Computed values

Task: estimate the hybrid DFT (HSE06) result for V7W intermetallic [No. 139] (remark: without LO-TO splitting).
Answer: top zone-centre optical mode 280 cm⁻¹

Task: estimate the WC result for KCaBr3 [Cmcm] (remark: without LO-TO splitting).
Answer: top zone-centre optical mode 222 cm⁻¹

Q: What does DFT-PBEsol give for YNiAuZn intermetallic [No. 160] (remark: without LO-TO splitting)?
A: The top zone-centre optical mode is 221 cm⁻¹.

Q: What does DFT (r2SCAN) give for Hg3SSeTe [No. 44] (remark: without LO-TO splitting)?
A: The top zone-centre optical mode is 216 cm⁻¹.

Q: What does DFT (r2SCAN) give for ordered Ge0.25Si0.75O2 [No. 47] (remark: without LO-TO splitting)?
A: The top zone-centre optical mode is 947 cm⁻¹.

Q: What does DFT (r2SCAN) give for Lu2BiSbO6 [No. 146] (biaxially strained by +1% in the (0001) plane, cell otherwise fixed) (remark: doubtful; without LO-TO splitting)?
A: The top zone-centre optical mode is 693 cm⁻¹.

Q: What does MACE-MPA-0 (machine-learned potential) give for In3Al3Sb2As4 [P3m1] (-3% biaxial strain in the (11-20) plane, other dimensions held) (remark: without LO-TO splitting)?
A: The top zone-centre optical mode is 369 cm⁻¹.

Q: What does hybrid DFT (HSE06) give for Sc2PBi [P63/mmc] (at 1.5 GPa) (remark: without LO-TO splitting)?
A: The top zone-centre optical mode is 299 cm⁻¹.

Q: What does HSEsol give for Ti2CuGe (titanium copper germanide) [No. 123] ((001) in-plane biaxial strain of +0.5%) (remark: without LO-TO splitting)?
A: The top zone-centre optical mode is 343 cm⁻¹.

Q: What does EAM (force field) give for Ta4W intermetallic [No. 166] (uniaxial [11-20] strain of -4.5%) (remark: without LO-TO splitting)?
A: The top zone-centre optical mode is 170 cm⁻¹.

Task: estimate the DFT-PBEsol result for Cs2LiOCl [No. 123] (remark: without LO-TO splitting).
Answer: top zone-centre optical mode 619 cm⁻¹

Q: What does hybrid DFT (HSE06) give for NiAl intermetallic [No. 59] (remark: without LO-TO splitting)?
A: The top zone-centre optical mode is 355 cm⁻¹.

Q: What does DFT-PBEsol give for CsErS2 (cesium erbium sulfide) [No. 166] ((0001) in-plane biaxial strain of +2.4%) (remark: without LO-TO splitting)?
A: The top zone-centre optical mode is 248 cm⁻¹.

Q: What does DFT-PBEsol give for Cs3NaS (cesium sodium sulfide) [No. 221] (remark: without LO-TO splitting)?
A: The top zone-centre optical mode is 119 cm⁻¹.

Q: What does PET-OMat-S (machine-learned potential) give for Pb2MgSnTe4 (lead magnesium tin telluride) [No. 99] (at the lattice parameters of Pb2CdSnTe4) (remark: without LO-TO splitting)?
A: The top zone-centre optical mode is 182 cm⁻¹.

Q: What does Tersoff (force field) give for zinc-blende GaN [F-43m] (at 12 GPa) (remark: without LO-TO splitting)?
A: The top zone-centre optical mode is 848 cm⁻¹.
In the lab, GaN (F-43m) at ambient pressure shows a highest zone-centre phonon of 552 cm⁻¹.